1. ordered Mg0.75Zn0.25Se [P-43m]: WC mean atomic volume 25.2 Å^3/atom
2. silicon dioxide [Pna2_1]: non-SCC DFTB (tight binding) mean atomic volume 13.9 Å^3/atom [measured: SiO2 (P3121): volume 12.58 Å³/atom (diffraction)]
3. WNbS4 [Cm]: PBE+D3(BJ) mean atomic volume 17.8 Å^3/atom
4. PdCs2C2 [P-3m1]: MACE-MPA-0 (machine-learned potential) mean atomic volume 29.9 Å^3/atom [measured: volume 29.02 Å³/atom (diffraction)]
5. tetragonal tungstic oxide [P4/ncc]: DFT (PBEsol) mean atomic volume 13.5 Å^3/atom [measured: volume 13.74 Å³/atom (diffraction)]
6. Ir3TeSe5 [Cm]: PET-OMat-S (machine-learned potential) mean atomic volume 20.9 Å^3/atom
7. disilicon carbide [C222_1]: r2SCAN meta-GGA mean atomic volume 12.3 Å^3/atom
8. Hf5SnC6 [P-62m]: DFT (PBE) mean atomic volume 15.0 Å^3/atom
9. CdZnC2O6 [R-3]: DFT (PBEsol) mean atomic volume 10.4 Å^3/atom
10. polar orthorhombic zirconium oxide: SevenNet-l3i5+D3(BJ) (machine-learned potential) mean atomic volume 11.6 Å^3/atom [measured: volume 11.28 Å³/atom (diffraction)]
11. rock salt scandium mononitride: DFT (PBEsol) mean atomic volume 11.2 Å^3/atom [measured: volume 10.94 Å³/atom (diffraction)]
12. Sn2GeSTe2 [P3m1]: DFT (PBEsol) mean atomic volume 26.8 Å^3/atom
13. zinc blende tin carbide: DFT (PBEsol) mean atomic volume 15.9 Å^3/atom
14. NaCl-type silver(I) chloride: r2SCAN meta-GGA mean atomic volume 21.3 Å^3/atom [measured: volume 21.33 Å³/atom (diffraction)]
15. GaIn5As6 [Cm]: TPSS mean atomic volume 28.2 Å^3/atom
16. CsZnBAsPO8 [P1]: DFT-LDA mean atomic volume 14.1 Å^3/atom
17. ZnCd2S2Se [P3m1]: MACE-MPA-0 (machine-learned potential) mean atomic volume 25.4 Å^3/atom
18. AgS [C2/c]: DFT (PBEsol) mean atomic volume 19.0 Å^3/atom
19. MgCdZn2Se2S2 [Cm]: DFT (PBEsol) mean atomic volume 23.0 Å^3/atom
20. InGa3N4 [P-43m]: DFT (PBE) mean atomic volume 12.8 Å^3/atom
21. Ti3CN2 [I4/mmm]: DFT (PBEsol) mean atomic volume 9.5 Å^3/atom
22. ordered Hf0.5Zr0.5O2 [P2_12_12_1]: SevenNet-l3i5 (machine-learned potential) mean atomic volume 12.0 Å^3/atom
23. Bi3SbTe6 [Pm]: PBE+D3(BJ) mean atomic volume 33.6 Å^3/atom
24. GaInPAs [R3m]: DFT (PBEsol) mean atomic volume 24.0 Å^3/atom
25. iron diantimonide [Pnnm]: SevenNet-l3i5 (machine-learned potential) mean atomic volume 20.2 Å^3/atom [measured: volume 20.32 Å³/atom (diffraction)]
26. SiC3 [C2]: PET-MAD-S 1.6 (machine-learned potential) mean atomic volume 7.7 Å^3/atom
27. Heusler MnNi2Ge [Fm-3m]: CHGNet 0.3.0 (machine-learned potential) mean atomic volume 12.1 Å^3/atom
28. IrTiBr6 [C2]: PBE+D3(BJ) mean atomic volume 26.6 Å^3/atom
29. cesium lead trichloride [R3m]: DFT (PBE) mean atomic volume 37.5 Å^3/atom [measured: CsPbCl3 (Pm-3m): volume 35.22 Å³/atom (diffraction)]
30. FeCuCl4 [C2/m]: rev-vdW-DF2 mean atomic volume 20.8 Å^3/atom
31. ordered SnTe0.75Se0.25 [Pm-3m]: PET-MAD-S 1.6 (machine-learned potential) mean atomic volume 31.4 Å^3/atom
32. RhCoAl2 [P4/mmm]: MACE-MPA-0 (machine-learned potential) mean atomic volume 12.6 Å^3/atom